DFT results

[DFT-LDA] InGaAl2P4 in I-4: cell volume per atom = 21 A^3/atom
[r²SCAN] Al2SSe2 in Cc, +2% biaxial strain in the (010) plane: cell volume per atom = 25 A^3/atom
[GGA-PBEsol] AlSiP in R3m, +2.25% biaxial strain in the (11-20) plane: cell volume per atom = 21 A^3/atom
[SevenNet-l3i5 (machine-learned potential)] BaSi2 in P4332, +1.5% uniaxial strain along [001]: cell volume per atom = 26 A^3/atom [measured: unstrained BaSi2 (P-3m1): volume 25.20 Å³/atom (diffraction)]